DFT results

anatase-type SnO2, (001) in-plane biaxial strain of -1.2% by revPBE+D3(BJ) → mean atomic volume 13.8 Å³ per atom [measured: unstrained SnO2 (P42/mnm): volume = 11.91 Å³/atom (diffraction)]
zinc-blende InP in #216 by RPBE → mean atomic volume 27.2 Å³ per atom [measured: volume = 25.41 Å³/atom (diffraction)]
Zr2SiGe3N8 in #8 by DFT-PBEsol → mean atomic volume 11.0 Å³ per atom
Pb5Si6 in C2/c, at 6 GPa by MACE-MPA-0 (machine-learned potential) → mean atomic volume 22.0 Å³ per atom